Calculated properties

Crystal & Space group & Case & observed & Method & Remark & Result \\
\hline
BaCaHf2O6 & P4/mmm & - & - & DFT (LDA) & - & electron band mass 0.46 m0 \\
Ge4STeSe2 & Pm & - & - & rVV10 & - & V/N 25.7 Å3/atom \\
alpha-O3W & P4/nmm & -1.5% biaxial strain in the (110) plane & unstrained O3W (P4/nmm): volume 13.83 Å³/atom (diffraction) & MACE-MPA-0 (machine-learned potential) & - & V/N 14.1 Å3/atom \\
Se4SnV & P-3m1 & +2.25% biaxial strain in the (0001) plane & - & DFT (LDA) & - & theoretical E_gap 0.00 eV \\
ordered ZnS0.625Se0.375 & P3m1 & - & - & Stillinger-Weber (force field) & without LO-TO splitting & highest optical phonon frequency at Γ 463 cm⁻¹ \\
AsGaInP & P3m1 & at 4 GPa & - & DFT (PBEsol) & without LO-TO splitting & highest optical phonon frequency at Γ 337 cm⁻¹ \\
CuGaO8W2 & P2 & -3% uniaxial strain along [100] & - & DFT (PBE) & - & unit-cell parameter a 4.528 Å; lattice parameter b 5.788 Å; c-axis length 5.030 Å; density ρ 7.922 g/cm³; mean nearest-neighbour (NN) spacing 1.901 Å; distance from oxygen to the closest atom in its first coordination shell 1.825 Å \\
Au4AgIn2Sn & Pmm2 & -1.5% uniaxial strain along [100] & - & DFT (PBEsol) & - & theoretical E_gap 0.00 eV \\